Calculated properties

Q: What does DFT-r2SCAN give for RbLiTiO$_3$ (Cmcm, orthorhombic)?
A: The electron density-of-states effective mass is 2.90 mₑ, the lightest principal electron mass is 1.17 mₑ, the heaviest principal electron mass is 16.92 mₑ, the energy separation to the next conduction band at the CBM is 0.94 eV, the DOS effective mass m$_d$* for holes is 5.99 mₑ and the minimum eigenvalue of the hole effective-mass tensor is 0.95 mₑ.

Q: What does DFT-HSE06 give for gamma-InSe?
A: The calculated direct gap E$_g$^dir is 1.04 eV.
In experiments on it, the smallest direct gap is 1.35 eV (rhombohedral).

Task: estimate the r2SCAN+rVV10 result for Sr$_3$H$_3$I$_2$Br (Pmm2, orthorhombic).
Answer: bulk modulus B$_0$ 29 GPa

Task: estimate the DFT-r2SCAN result for KBrO$_3$ (R3m, rhombohedral).
Answer: cell volume per atom 16.9 Å³ per atom
As measured, it has a volume of 16.95 Å³/atom (diffraction).

Q: What does DFT-r2SCAN give for HfSnN2 (R3m)?
A: The cell volume per atom is 16.1 Å³ per atom.

Q: What does r2SCAN+rVV10 give for Mg2PN3 (Cmc21)?
A: The magnetization M is 0.00 Bohr magnetons per atom.

Q: What does r2SCAN+rVV10 give for LiLuPdSn (F-43m)?
A: The magnetization M is 0.00 Bohr magnetons per atom.

Task: estimate the r2SCAN+U result for Li$_3$CoF$_5$ (P2$_1$/c, monoclinic) (remark: the magnetic order is undecided).
Answer: magnetization M 0.00 Bohr magnetons per atom

Task: estimate the DFT-r2SCAN result for NaLaGe$_2$Se$_4$ (Cm, monoclinic).
Answer: minimum eigenvalue of the hole effective-mass tensor 0.33 mₑ, maximum eigenvalue of the hole effective-mass tensor 3.30 mₑ, DOS effective mass m$_d$* for holes 1.26 mₑ, energy separation between the highest and second-highest valence bands at the VBM k-point 0.58 eV, minimum VB1–VB2 splitting over states near the VBM 0.24 eV and energy separation between the VBM and the opposite-spin valence band edge 0.00 eV

Q: What does DFT-HSE06 give for Li$_4$P$_2$S$_6$ (P$\bar{3}$1m, trigonal)?
A: The magnetization M is 0.00 Bohr magnetons per atom.

Task: estimate the r2SCAN+rVV10 result for NaSb$_7$Te$_2$ (R$\bar{3}$m, rhombohedral).
Answer: enthalpy of formation -0.12 eV atom⁻¹

Q: What does DFT-r2SCAN give for Mg$_5$Ti$_2$Si$_2$C (P$\bar{3}$m1, trigonal)?
A: The magnetization M is 0.00 Bohr magnetons per atom.

Task: estimate the BEEF-vdW result for CsLa2Te3 (P-3m1).
Answer: magnetization M 0.00 Bohr magnetons per atom

Task: estimate the DFT-r2SCAN result for BaUO$_2$Br$_6$ (P$\bar{1}$, triclinic).
Answer: magnetization M 0.00 Bohr magnetons per atom

Q: What does r2SCAN+rVV10 give for ordered BaMg$_{1.5}$Cd$_{0.5}$ (R$\bar{3}$m, rhombohedral)?
A: The magnetization M is 0.00 Bohr magnetons per atom.

Task: estimate the DFT-r2SCAN result for Heusler Ru$_2$TiAl (Fm$\bar{3}$m, cubic).
Answer: intrinsic resistivity at 300 K 23.1 micro-ohm cm

Task: estimate the DFT-r2SCAN result for LuHg8Ga (R-3m).
Answer: cell volume per atom 23.5 Å³ per atom

Q: What does DFT-r2SCAN give for TlGaSe (P$\bar{3}$m1, trigonal)?
A: The calculated band-gap energy is 0.00 eV.

Task: estimate the DFT-PBEsol result for Zr$_2$BeB$_3$ (Pmm2, orthorhombic).
Answer: logarithmically averaged phonon energy ħω_log 41.2 meV and λ$_{ep}$⟨(ħω)²⟩ 841 meV²

Task: estimate the DD-r2SCANH with spin-orbit coupling result for ferroelectric orthorhombic ZrO$_2$.
Answer: E$_g$^dir − E$_g$ (DD-r2SCANH) 0.13 eV

Task: estimate the DFT-r2SCAN result for LaGaSe$_2$ (R$\bar{3}$m, rhombohedral).
Answer: cell volume per atom 29.7 Å³ per atom

Task: estimate the DFT-r2SCAN result for NaScTi$_2$N$_4$ (R$\bar{3}$m, rhombohedral).
Answer: clamped-ion permittivity ε$_∞$ computed with the r2SCAN functional 9.32

Q: What does G0W0@r2SCAN, before the exciton give for NaBC4O8 (I-42m)?
A: The calculated G₀W₀ quasiparticle gap (excitonic effects neglected) is 7.63 eV.

Task: estimate the DFT-r2SCAN result for Sm$_3$TaO$_7$ (Ama2, orthorhombic).
Answer: cell volume per atom 14.1 Å³ per atom